{"compound": "Sr4Zr3O10", "space_group": "I4/mmm, No. 139", "system": "under uniaxial strain of +2% in the [100] direction", "method": "DFT-HSE06", "computed band gap [eV]": 4.7}
{"compound": "Cu2SnSiF12", "space_group": "P-1, No. 2", "method": "DFT-HSE06", "computed band gap [eV]": 4.2}
{"compound": "SrZnIn3", "space_group": "I4mm, No. 107", "method": "TM", "computed band gap [eV]": 0.0}
{"compound": "ordered In0.5Al0.5P", "space_group": "P-4m2, No. 115", "system": "under 2 GPa", "measured": "In0.5Al0.5P (zincblende random alloy, F-43m): smallest direct gap = 2.6 eV (film, low-temperature optical absorption)", "method": "DFT (LDA)", "computed band gap [eV]": 1.4}
{"compound": "Sc2LiGa2", "space_group": "P4/mbm, No. 127", "method": "DFT (LDA)", "computed band gap [eV]": 0.0}
{"compound": "Au2Mo2O7", "space_group": "P-1", "method": "DFT-HSE06", "computed band gap [eV]": 1.8}
{"compound": "LaY3Ge2Mo2O16", "space_group": "C2, No. 5", "system": "(010) biaxial strain, ε = +3%", "method": "DFT-PBEsol", "computed band gap [eV]": 2.3}
{"compound": "C7H8N4Te", "space_group": "P21, No. 4", "system": "(010) biaxial strain, ε = -2%", "method": "HISS", "computed band gap [eV]": 2.6}
{"compound": "SnIn6Te10", "space_group": "R-3m, No. 166", "method": "DFT (LDA)", "computed band gap [eV]": 0.0}
{"compound": "MgTi3Pt4", "space_group": "R-3m, No. 166", "system": "using the MgTi3Co4 cell parameters", "method": "DFT-r2SCAN", "computed band gap [eV]": 0.0}
{"compound": "vacancy-ordered double perovskite rubidium hexachloroplatinate", "system": "(001) biaxial strain, ε = -0.5%", "method": "evGW0@r²SCAN", "computed band gap [eV]": 4.8}
{"compound": "V5Nb3", "space_group": "P4/mmm", "method": "TPSS", "computed band gap [eV]": 0.0}
{"compound": "Rh6NiCu", "space_group": "C2/m, No. 12", "method": "DFT-HSE06", "computed band gap [eV]": 0.0}
{"compound": "Ga2ScB3N6", "space_group": "P-62m", "system": "on the lattice of Ga2AlB3N6", "method": "HSE06+D3", "computed band gap [eV]": 2.0}
{"compound": "C5H4F2OS2", "space_group": "C2/c, No. 15", "system": "(100) biaxial strain, ε = +1%", "method": "RS-DDH", "computed band gap [eV]": 6.4}
{"compound": "C4H5IN2O", "space_group": "P-1, No. 2", "method": "PBE0-1/3", "computed band gap [eV]": 6.0}
{"compound": "SrAs2Se3S", "space_group": "P1, No. 1", "system": "P1-type order, 41% pairs of dissimilar atoms", "method": "MN15", "computed band gap [eV]": 3.2}
{"compound": "TiFeCoAl", "space_group": "F-43m, No. 216", "method": "DFT-HSE06", "computed band gap [eV]": 1.4}
{"compound": "Ti2Tl3", "space_group": "Fdd2, No. 43", "system": "+2.4% shear, axes [001] and [010]", "method": "DFT-r2SCAN", "computed band gap [eV]": 0.0}
{"compound": "Sn3GaN", "space_group": "Cmcm", "method": "DFT-PBEsol", "computed band gap [eV]": 0.0}
{"compound": "CsDyO2", "space_group": "R-3m", "system": "on the lattice of RbDyO2", "method": "DFT-HSE06", "computed band gap [eV]": 0.0}
{"compound": "COS", "space_group": "R3m", "system": "at 4 GPa", "method": "rVV10", "computed band gap [eV]": 3.9}
{"compound": "PbCdSe2", "space_group": "I-42d, No. 122", "method": "DFT-r2SCAN", "computed band gap [eV]": 1.5}
{"compound": "MoBO4", "space_group": "I-4", "method": "DFT-HSE06", "computed band gap [eV]": 2.1}
{"compound": "FeRu5Sn6", "space_group": "C2/m, No. 12", "method": "HISS", "computed band gap [eV]": 0.0}
{"compound": "ZnAl2Se4", "space_group": "R-3m", "system": "+2% biaxial strain in the (0001) plane", "measured": "unstrained ZnAl2Se4 (phase not stated): band gap = 3.68 eV (single crystal, 10 K, direct, A exciton series limit, E||c, excitonic reflection spectra)", "method": "HSE06+D3", "computed band gap [eV]": 1.8}
{"compound": "Hf2ZrNiSi4", "space_group": "Pmm2, No. 25", "method": "DFT (LDA)", "computed band gap [eV]": 0.0}
{"compound": "Sc2Ni9Ga", "space_group": "P4/mmm, No. 123", "system": "(001) biaxial strain, ε = +2.4%", "method": "DFT-HSE06", "computed band gap [eV]": 0.0}
{"compound": "NiPd3", "space_group": "P4/nmm, No. 129", "method": "DFT-PBEsol", "computed band gap [eV]": 0.0}
{"compound": "KSbF4", "space_group": "C2", "method": "DSH", "computed band gap [eV]": 8.0}
{"compound": "GaAl4As2Sb3", "space_group": "I-4m2", "system": "-1% biaxial strain in the (001) plane", "method": "PBEsol+D3(BJ)", "computed band gap [eV]": 0.9}
{"compound": "MoIr3", "space_group": "Cmcm, No. 63", "method": "DFT (LDA)", "computed band gap [eV]": 0.0}